Calculated properties

CoPtPdNi [Pmmm, no. 47] by EAM (force field) (remark: without LO-TO splitting) -> highest zone-center phonon frequency 258 cm⁻¹
ZrS2 (zirconium(IV) sulfide) [Fd-3m, no. 227] by HSE06@PBE -> theoretical smallest direct gap 1.323 eV
InGa3S4 [P3m1], +2% biaxial strain in the (0001) plane by r2SCAN+D3(BJ) -> mean electron effective mass 0.20 electron masses
Ba2FeNbO6 (BFN) [P4/mmm, no. 123] by PBE (remark: not the ground state) -> net magnetic moment 0.43 μB per atom
Sn4Se5S3 [Cm, no. 8], +3% uniaxial strain along [001] by PBE+D3(BJ) -> volume 25.1 Å³ per atom
TaNbN2 [P-6m2], +1% biaxial strain in the (11-20) plane by PBE -> lowest optical phonon at the zone centre (negative if imaginary) 134.3 cm⁻¹
cubic perovskite lanthanum cobalt oxide by PBEsol -> density of states within about 0.2 eV of the Fermi level 0.834 states/eV per atom, spin polarisation near the Fermi level -79.08 %, largest spin moment on one atom 1.218 μB
In3GaO6 [R32, no. 155], +1.5% biaxial strain in the (10-10) plane by PBEsol -> strain normal to the (10-10) plane -1.329 %
Fe3Si (triiron silicide) [Pm-3m, no. 221] by LDA -> net magnetic moment 1.15 μB per atom [measured: Fe3Si (D0_3, Fm-3m): saturation moment per atom = 1.27 μB (6.5 K, bulk, prepared at 800 C)]
SrCaZr2O6 [I-42m, no. 121] by SevenNet-0 (machine-learned potential) -> lowest optical phonon at the zone centre (negative if imaginary) -135.3 cm⁻¹
TiW2NbSi4 [Pmm2] by r2SCAN -> lattice constant a 3.120 Å, lattice constant b 7.944 Å, lattice constant c 4.817 Å, density 8.635 g/cm³, mean distance to the nearest neighbour 2.592 Å, shortest distance from W to its first shell of neighbours 2.565 Å
ScAlP2 [R3m, no. 160] by PBEsol -> theoretical band gap 1.46 eV
EuPdCdHg [F-43m, no. 216] by MACE-MPA-0 (machine-learned potential) -> volume 23.6 Å³ per atom
Pb3ZrTi2O9 [P4mm, no. 99], -1.5% biaxial strain in the (001) plane by PBEsol -> theoretical band gap 1.59 eV
GeSi4 [R-3m, no. 166], +1.5% uniaxial strain along [1-100] by LDA -> theoretical band gap 0.34 eV [measured: Si0.8Ge0.2 (alloy, amorphous): optical gap = 1.62 eV (film, hydrogenated (a-Si1-xGex:H), glow discharge)]
Cr6OsO12 [R-3] by r2SCAN -> net magnetic moment 0.95 μB per atom
Cu4In [P-6m2, no. 187] by PET-OMat-S (machine-learned potential) -> volume 14.4 Å³ per atom
YGaAl2O6 [Cm, no. 8] by MACE-MPA-0 (machine-learned potential) -> bulk modulus 143 GPa
magnetite (ferrosoferric oxide), +1.2% biaxial strain in the (001) plane by PBE (remark: not the ground state) -> volume 11.1 Å³ per atom [measured: unstrained Fe3O4 (Fd-3m): volume = 10.49 Å³/atom (diffraction)]
AlSn [P6_3/mmc, no. 194], on the lattice of GaSn by PBEsol -> density of states within about 0.2 eV of the Fermi level 0.484 states/eV per atom, mean Fermi velocity 10.20 10⁵ m/s
Cu3Te2 [P4mm] by RPBE -> density of states within about 0.2 eV of the Fermi level 0.386 states/eV per atom
Sn3Ti3P8 [P-6, no. 174], at 1 GPa by PBEsol -> volume 22.8 Å³ per atom
SnO (stannous oxide) [Pmn2_1, no. 31], +1.8% shear strain between [001] and [100] by PBE+D3(BJ) (remark: without LO-TO splitting) -> highest zone-center phonon frequency 463 cm⁻¹
BaSrTi2O6 (BST 50/50) [Cm, no. 8], +1.5% biaxial strain in the (001) plane by PBEsol -> volume 12.5 Å³ per atom